Task: estimate the DFT (r2SCAN) result for Sr2FeH6 (strontium iron hydride) in Fm-3m.
Answer: min. optical phonon freq. at Γ (imag. as negative) 143.2 cm^-1

Q: What does MS2 give for wurtzite gallium(III) phosphide?
A: The energy difference ΔE with respect to the R-3m phase is -125.0 meV per atom.

Q: What does HSE06@PBE give for weberite-type Y3TaO7 in C2221 (-1% uniaxial strain along [010])?
A: The theoretical band gap is 5.5 eV.

Task: estimate the DFT (r2SCAN) result for orthorhombic indium(II) sulfide (+3% shear strain between [100] and [001]).
Answer: theoretical band gap 1.3 eV
Measurements on unstrained InS (orthorhombic, Pnnm) find a band gap of 2.07 eV (4.2 K).

Q: What does DFT-PBEsol give for Pb2Sn4S3Se3 in P2/m (-1.6% biaxial strain in the (001) plane)?
A: The strain-induced change in total energy is 3.449 meV per atom and the average in-plane stress (σxx + σyy)/2 (tensile > 0) is -1.321 GPa.

Task: estimate the MACE-MPA-0 (machine-learned potential) result for YLuSbBi in R3m.
Answer: min. optical phonon freq. at Γ (imag. as negative) 90.82 cm^-1

Q: What does DFT (r2SCAN) give for RuCoNi2Si8 in P2/m (-3% biaxial strain in the (001) plane)?
A: The V/N is 13 Å³ per atom.

Task: estimate the DFT (LDA) result for orthorhombic germanium(II) sulfide.
Answer: theoretical minimum vertical band gap 1.069 eV
In the lab, GeS (Pnma) shows a smallest direct gap of 1.59 eV (single crystal, 295 K, photoreflectance).

Task: estimate the MACE-MPA-0 (machine-learned potential) result for CoVSi2 (cobalt vanadium silicide) in P21.
Answer: formation energy from the elements -0.5 eV/atom

Task: estimate the DFT-PBE result for AlGa2N3 in Cc.
Answer: harmonic average of the effective mass of holes over crystal directions 0.479 m0

Task: estimate the rigid-ion Morse (force field) result for Ba2SrTi3O9 (barium strontium titanium oxide) in P4mm (remark: doubtful).
Answer: V/N 13 Å³ per atom

Q: What does BLYP give for AgGaOS in R3m?
A: The V/N is 16 Å³ per atom.

Task: estimate the hybrid DFT (HSE06) result for Cd4SSeTe2 in Pm (-0.5% uniaxial strain along [010]).
Answer: theoretical minimum vertical band gap 0.681 eV

Task: estimate the GW (G0W0 from PBE) result for Sc2InGaN4 (scandium indium gallium nitride) in P3m1.
Answer: theoretical minimum vertical band gap 2.038 eV

Task: estimate the DFT-PBE result for SrPbRu2O6 in I-42m.
Answer: unit cell dimension a 5.571 Å, lattice parameter c 8.072 Å, density 7.860 g/cm^3, average nearest-neighbor distance ⟨dNN⟩ 2.121 Å, shortest Sr–neighbor distance in the first coordination shell 2.576 Å and largest Sr–ligand distance in the first coordination shell 2.786 Å

Q: What does AM05 give for VTaSi2 in Pmmm?
A: The DOS within ~0.2 eV of EF is 0.580 states/eV per atom and the mean carrier speed at the Fermi energy is 5.320 10⁵ m/s.